Computed values

DFT-HSE06 gives ZnTaO₃ (zinc tantalum oxide) (space group #2) a theoretical direct gap E_g^dir of 2.95 eV.
DFT-r2SCAN gives NiRhP (nickel rhodium phosphide) (space group #129) a bulk modulus K of 238 GPa.
DFT-r2SCAN gives La3Ge2Si2 (space group Immm) a total magnetic moment per atom of 0.00 Bohr magnetons per atom.
r2SCAN+rVV10 gives Cs₂Ba₂O₃ (cesium barium oxide) (space group #14) a density ρ of 5.16 g cm⁻³, an energy relative to competing phases of 41 meV/atom and a cohesive energy of the solid of 4.17 eV atom⁻¹.
DFT-r2SCAN gives intermetallic ScCoAl (space group #38) an E_f of -0.44 eV atom⁻¹.
DFT-r2SCAN gives Zr2Co2Zn (space group Immm) an E_f of -0.27 eV atom⁻¹.
DFT-r2SCAN predicts that Co2Ni5 (space group C2/m) has an E_f of 0.00 eV atom⁻¹.
the RPA on formation and cohesion (on r2SCAN's orbitals) predicts that orthorhombic calcium hafnate (space group #62) has a RPA cohesive energy of 6.70 eV atom⁻¹ and a RPA formation energy of -3.65 eV atom⁻¹. Experiment gives it a formation enthalpy of -433 kcal/mol (298 K).
DFT-HSE06 predicts that manganese orthotellurate (space group #148) has a theoretical direct gap E_g^dir of 2.69 eV, a density ρ of 5.33 g cm⁻³ and an energy relative to competing phases of 15 meV/atom. Experiment gives it a density of 5.31 g/cm³ (Mg3TeO6 type, X-ray density).
DFT-r2SCAN predicts that Ni₇Si (nickel silicide) (space group #225) has a total magnetic moment per atom of 0.46 Bohr magnetons per atom.
DFT-r2SCAN predicts that half-Heusler PrPdBi(100) has an E_vac − E_F of 3.46 eV.
DFT-r2SCAN predicts that RuNbO₄ (ruthenium niobium oxide) (space group #12) (spin-unpolarized) has a density ρ of 6.43 g cm⁻³, a cohesive energy of the solid of 6.04 eV atom⁻¹ and a DOS at the Fermi level of 0.514 per eV per atom.
AFQMC on cohesion (against r2SCAN) gives cristobalite-type boron phosphate a cohesive energy correction ΔE_coh from AFQMC of -0.05 eV atom⁻¹.
the RPA on formation and cohesion (on r2SCAN's orbitals) predicts that KFeAlH₆ (potassium iron aluminum hydride) (space group #149) has a RPA formation energy of -0.19 eV atom⁻¹.
DFT-r2SCAN predicts that KCuTe (space group P63/mmc) has a total magnetic moment per atom of 0.00 Bohr magnetons per atom.
DFT-HSE06 predicts that AgMnAs₂O₇ (space group #5) has a maximum magnetic moment on an individual atom of 3.34 μ_B, a spontaneous magnetization of 0.00 T and an energetic preference for ferromagnetism over the lowest-lying alternative ordering of -2 meV per magnetic atom.
DFT-r2SCAN predicts that intermetallic BaAu₅(202̄1) (space group #191) has an E_vac − E_F of 3.53 eV.
DFT-PBEsol gives β-Y₅Mg₂₄ an E_f of -0.06 eV atom⁻¹. Experiment gives Y5Mg24 (I-43m) a formation enthalpy of -217 kJ/mol, or -0.0777 eV per atom (by calorimetry).
DFT-r2SCAN predicts that Ba₃P₄ (barium phosphide) (space group #43) has an E_f of -1.17 eV atom⁻¹.
DFT-r2SCAN gives L12 HfRh₃ a total magnetic moment per atom of 0.00 Bohr magnetons per atom.
DFT-r2SCAN gives the (101) surface of Ti3CO (space group C2/c) a surface energy per unit area of 1.70 J m-2.
DFT-HSE06 gives BaSe₂S (space group #113) a theoretical band gap E_g of 1.92 eV.
diffusion Monte Carlo on cohesion (with LDA's fixed nodes) predicts that Ca₄As₂S (space group #122) has a DMC cohesive energy of 3.86 eV atom⁻¹.
DFT-r2SCAN gives Sr3Sn2O7 (space group Cmcm) an E_f of -2.57 eV atom⁻¹.